Computed values

Crystal, Symmetry, Case, Method, Volume [Å³ per atom], observed
Rb2RuClBr5, I4mm, -, PET-OMat-S (machine-learned potential), 33.4, -
ZrGa2-type TiAl2, -, -, AM05, 15.6, volume = 16.09 Å³/atom (diffraction)
Ba2Sc2O5, C2/m, -, HSE06 hybrid DFT, 16.5, -
ilmenite-type MnGeO3, R-3, -, HSE06 hybrid DFT, 10.4, MnGeO3 (Pbca): volume = 12.07 Å³/atom (diffraction)
NbNi2Si3, P-4m2, -, DFT (PBEsol), 14.1, -
TiSe2 (titanium diselenide), P63mc, +1.6% (0001) biaxial strain, optB88-vdW, 23.3, unstrained TiSe2 (P-3m1): volume = 21.60 Å³/atom (diffraction)
CaTc2O8, P-3m1, -, rVV10, 15.9, -
NbW2S4, C2/m, -, PET-OMat-S (machine-learned potential), 16.8, -
Fr2K2OCl2, I4/mmm, -, HSE06 hybrid DFT, 35.2, -
PbCd4SeTe4, R3m, -, rev-vdW-DF2, 36.9, -
Mg3NiO4, Pm-3m, under uniaxial strain of +1.5% in the [110] direction, MACE-MPA-0+D3(BJ) (machine-learned potential), 9.4, -
Nb2Cr, I4/mcm, -, OFR2, 16.1, -
BaSrCd2Zn2, P-3m1, -, DFT (PBEsol), 27.9, -
CsRbHgF6, P3m1, -, DFT-LDA, 16.1, -
Cd3Zn4S7, R3m, -, HSEsol+SOC, 21.5, -
IrRu2, I4/mmm, -, MS0, 13.5, -